Formula, Space group, System, Functional, Result, lab value
TiMnO3-II, -, -, r2SCAN+U, ρ 4.65 g/cm³; decomposition energy (negative if stable) 37 meV atom⁻¹, density 4.68 g/cm³ (LiNbO3 structure (TiMnO3-II))
NiCu6Sn, Pmmn, -, r2SCAN, cell volume per atom 12.7 Å³ per atom, -
Pd2CuF6, "P-1, #2", -, r2SCAN, cell volume per atom 13.2 Å³ per atom, -
ZrV2O6, Pbcn, -, r2SCAN+U, ΔE_f -2.91 eV/atom, -
olivine-type MnCaGeO4, -, -, r2SCAN+U+rVV10, maximum local magnetic moment 4.27 μ_B; volume magnetization μ_0M 0.00 T; energy change from FM to the most stable non-FM ordering -4.2 meV per magnetic atom, -
Be4Rh3Co2, "I4/mmm, #139", -, r2SCAN, bulk modulus 207 GPa, -
AlNb2Ti, "R-3m, #166", -, r2SCAN, ΔE_f -0.20 eV/atom, -
CaH2, Fm-3m, -, r2SCAN, cell volume per atom 13.2 Å³ per atom, CaH2 (Pnma): volume 11.98 Å³/atom (diffraction)
WIn2N4, "I-4, #82", -, r2SCAN, cell volume per atom 16.5 Å³ per atom, -
Na2Rb2CsSiP3, "Cmce, #64", (001) facet, r2SCAN, surface energy γ 0.11 J/m², -
SnCuSrLiSe4, "I-4, #82", -, DD-r2SCANH with spin-orbit coupling, theoretical E_g 1.87 eV, -
ScCuSrF6, "P321, #150", -, r2SCAN, theoretical E_g 2.11 eV, -